DFT (r2SCAN) run on Fe1 Ni1 Si1 [P-62m] finished: average volume per atom = 11.5 Å^3/atom
DFT (r2SCAN) run on Ac3 Al5 O14 Sn1 [P321] finished: average volume per atom = 13.4 Å^3/atom
DFT (r2SCAN) run on In2 Ir1 Pt2 Sn1 Y3 [Amm2] finished: average volume per atom = 21.5 Å^3/atom
DFT (r2SCAN) run on Cu2 La4 N1 [C2/m] finished: average volume per atom = 25.0 Å^3/atom
r2SCAN+U run on F4 Fe1 Sn1 [P-1] finished: average volume per atom = 13.9 Å^3/atom
r2SCAN+rVV10 run on C11H11NO4 [P2_1] finished: average volume per atom = 9.1 Å^3/atom
DFT (r2SCAN) run on Ag3 La3 Mg2 [P6_3/mcm] finished: average volume per atom = 26.6 Å^3/atom
DFT (r2SCAN) run on MnPd6Sb2 [C2/m] finished: average volume per atom = 16.3 Å^3/atom
DFT (r2SCAN) run on La3 Rh1 Sn1 [Pnma] finished: average volume per atom = 30.7 Å^3/atom
DFT (r2SCAN) run on Cu4 Ge4 Ho3 [Immm] finished: average volume per atom = 17.2 Å^3/atom [observed: volume = 17.33 Å³/atom (diffraction)]
r2SCAN+rVV10 run on K3 Np1 Rb2 S6 [C2/m] finished: average volume per atom = 29.9 Å^3/atom
r2SCAN+rVV10 run on K2PdBr6 [Fm-3m] finished: average volume per atom = 29.3 Å^3/atom
r2SCAN+rVV10 run on In3BiSe [P21/m] finished: average volume per atom = 30.0 Å^3/atom
r2SCAN+rVV10 run on RuI2Br [Ama2] finished: average volume per atom = 31.0 Å^3/atom
DFT (r2SCAN) run on Li2 Na1 Np1 S4 [I-4m2] finished: average volume per atom = 19.9 Å^3/atom
DFT (r2SCAN) run on C2 S1 Se3 Y6 [C2/m] finished: average volume per atom = 21.0 Å^3/atom
DFT (r2SCAN) run on Fe1 Pt3 Rh1 [Cmcm] finished: average volume per atom = 14.5 Å^3/atom
DFT (r2SCAN) run on Cu1 Ge4 Ir1 [I4/mcm] finished: average volume per atom = 15.9 Å^3/atom
DFT (r2SCAN) run on Au1 Ca2 Ga3 Pt4 [P-4m2] finished: average volume per atom = 18.9 Å^3/atom
r2SCAN+rVV10 run on C14H12MnN2O6 [P2_1/c] finished: average volume per atom = 9.9 Å^3/atom
DFT (r2SCAN) run on Mg1 P1 Ru2 [Cmcm] finished: average volume per atom = 14.3 Å^3/atom
r2SCAN+rVV10 run on Bi5 Ge1 Pt3 [P31m] finished: average volume per atom = 24.7 Å^3/atom
DFT (r2SCAN) run on Co2PdSe4 [Fd-3m] finished: average volume per atom = 18.2 Å^3/atom
r2SCAN+U run on Cs2 F4 Np1 O2 [C2/m] finished: average volume per atom = 20.3 Å^3/atom